| Formula | Space group | experiment | Method | V/N [Å³ per atom] |
|---|---|---|---|---|
| Ba₃P₄S₁₆Tb₂ | Pbcn | volume 24.74 Å³/atom (293 K, diffraction) | vdW-DF3-opt2 | 24.4 |